Simulation summary

We ran DFT-PBEsol on InGaSe3 [R32] and found that its V/N is 23.3 Å³ per atom. We ran SevenNet-l3i5 (machine-learned potential) on YSc2InN4 [I-4m2] (ε_biax = +1.5% in the (001) plane) and found that its V/N is 13.1 Å³ per atom. We ran DFT-PBEsol on Cs2HgGeCl6 [Amm2] (uniaxial strain ∥ [001]: +0.75%) and found that its V/N is 29.4 Å³ per atom. We ran DFT (LDA) on In2SeS [R3m] (under an applied pressure of 6 GPa) and found that its V/N is 23.7 Å³ per atom. We ran DFT-PBE on HfTa2Si6 [C222] (+2.4% biaxial strain in the (010) plane) and found that its V/N is 15.7 Å³ per atom. We ran r2SCAN+rVV10 on Li2SbNbO6 [R-3] and found that its V/N is 10.5 Å³ per atom. We ran PET-OMAD-S (machine-learned potential) on HfZrN2 [C2/m] (uniaxial strain ∥ [100]: +2%) and found that its V/N is 11.7 Å³ per atom. We ran MACE-MPA-0 (machine-learned potential) on Bi2OTe2 [P4/nmm] and found that its V/N is 29.6 Å³ per atom. When t-hafnium dioxide (under an applied pressure of 12 GPa) is calculated with PET-OMAD-S+D3(BJ) (machine-learned potential), the V/N is 10.1 Å³ per atom. Measurements on HfO2 (P21/c) at ambient pressure find a volume of 11.53 Å³/atom (diffraction). When NaCd13 [Fm-3c] is calculated with PET-OMat-S (machine-learned potential), the V/N is 24.8 Å³ per atom. We ran PW91 on NiCuAl2 [P4/mmm] and found that its V/N is 12.8 Å³ per atom. We ran DFT-PBEsol on CuAg2TeS3I [Cm] and found that its V/N is 23.6 Å³ per atom.